Crystal; Space group; Case; Functional; Remark; Result; lab value
Bi₂InSe₄Cl; C2/m; -; DFT-PBEsol; -; volume 25.5 Å³ per atom; -
BeZn₃SeTe₃; Amm2; -; DFT-PBEsol; doubtful; static relative permittivity 10.6; -
Ba₃ScAl₂O₉; P3̄m1; -; CHGNet 0.3.0 (machine-learned potential); -; lowest q = 0 optical phonon frequency ν_opt (minus sign if imaginary) -136.2 cm⁻¹; -
CrAg3; Pm-3m; -; DFT-HSE06; doubtful: it includes the strain energy of another functional's geometry; E_form 0.07 eV/atom; -
Sc4SnSe3; Cmmm; -; DFT (LDA); doubtful: it includes the strain energy of another functional's geometry; E_form -1.47 eV/atom; -
Nb₂TaC₂; C2/c; -; WC; -; density of electronic states g(E) within roughly 0.2 eV on either side of the Fermi level 0.382 states/eV per atom; -
MnPt2Sb; I4/mmm; -; DFT-PBEsol; -; "MCA energy density (+ easy axis, − easy plane) -3.101 MJ/m³; orbital magnetic moment μ_L of the most magnetic species 0.012 μ_B; isotropic Poisson ratio (VRH) 0.404; longitudinal wave velocity of the polycrystalline aggregate 3.834 km s⁻¹; isotropic aggregate V_S 1.540 km s⁻¹; Debye characteristic temperature from elastic data 205.7 K"; -
GaAlN₂; P6₃mc; -; HSE06+D3(BJ); -; computed direct band gap 3.960 eV; -
Au₆Si; P4/mmm; -; PET-OMat-S (machine-learned potential); -; E_form -0.03 eV/atom; -
C18H12IN3O3; P-1; -; vdW-DF2; -; E_form -0.20 eV/atom; -
MgSnPSb; I212121; -; DFT-HSE06; -; computed energy gap 1.08 eV; -
SrRuTeO₆; P312; -0.75% (0001) biaxial strain; HISS; -; computed energy gap 2.99 eV; -
Cu2Ga2SeTe3; Cm; -; DFT-r2SCAN; -; E_form -0.37 eV/atom; -
TaRu₃; Pmm2; -; MS-PBEl; -; volume 14.5 Å³ per atom; -
Ti₃Cu; Pm3̄m; +1% (110) biaxial strain, out-of-plane dimension fixed; rSCAN; -; "density of electronic states g(E) within roughly 0.2 eV on either side of the Fermi level 1.582 states/eV per atom; Fermi-surface average of v_F 1.645 10⁵ m/s"; -
SrMg₅P₄; P3̄m1; -; MACE-MPA-0 (machine-learned potential); -; lowest q = 0 optical phonon frequency ν_opt (minus sign if imaginary) 74.57 cm⁻¹; -
PbSn4HgSe6; P2/m; +3% biaxial strain in the (010) plane; DFT-r2SCAN; -; volume 27.9 Å³ per atom; -
Nb₃Zn₂; I4/mmm; -; PET-MAD-S 1.6 (machine-learned potential); -; volume 16.8 Å³ per atom; -
Mn₂C; Pnnm; -; DFT-PBEsol; -; net magnetic moment μ 0.98 μB/atom; -
ZnPb₂SnS₄; C2/m; -; PET-OMat-S (machine-learned potential); doubtful: it relaxed to a cell whose proportions differ from the given one's by over 8%; lowest q = 0 optical phonon frequency ν_opt (minus sign if imaginary) -65.65 cm⁻¹; -
HgO; P3₂21; +0.75% (101̄0) biaxial strain; r²SCAN+D3(BJ); -; CBM effective mass 2.08 m₀; -
TiMnTe₈; P422; -; DFT-HSE06; doubtful; DOS spin polarization near E_F 39.06 %; -
Zr₂FeAl₃; R3̄m; up-up-down-down magnetic structure; SOGGA; -; "density of electronic states g(E) within roughly 0.4 eV on either side of the Fermi level 0.971 states/eV per atom; highest spin moment of any atom 1.641 μ_B; energy relative to the FM-initialized state 21.70 meV per Fe atom"; -
C₂₀H₁₀N₂; P1̄; -; PET-OMAD-S+D3(BJ) (machine-learned potential); -; lowest q = 0 optical phonon frequency ν_opt (minus sign if imaginary) 36.46 cm⁻¹; -
Ag₂MnSiS₄; I4̄2m; FM configuration; DFT-PBEsol; -; volume 20.5 Å³ per atom; -
NaBa₄Ta₃O₁₂; Im3̄m; shear strain of +1.5% between the [110] and [001] directions; HSEsol+SOC; -; computed energy gap 4.45 eV; -
AgIn₂AsSe₂; I4̄m2; -; DFT-PBEsol; -; bulk modulus 54 GPa; -
MnP-type IrSi; -; [010] axis strained uniaxially by +3%; DFT-r2SCAN; -; "longest Ir–neighbour distance in the first coordination sphere 2.575 Å; average transverse strain -0.971 %"; -
Co₃Ni₃Sn₂; Pm; -; MACE-MPA-0 (machine-learned potential); -; bulk modulus 164 GPa; -
C₁₂H₁₀CuN₁₂; P1̄; -; r²SCAN+D3(BJ); -; volume 10.4 Å³ per atom; volume 10.92 Å³/atom (293 K, diffraction)
FeCoAl₂; P4/mmm; -; SevenNet-0 (machine-learned potential); without LO-TO splitting; highest phonon wavenumber at q = 0 (without LO–TO splitting) 329 cm⁻¹; -
ZrMnTe₄; P3̄m1; -; rev-vdW-DF2; -; volume 27.2 Å³ per atom; -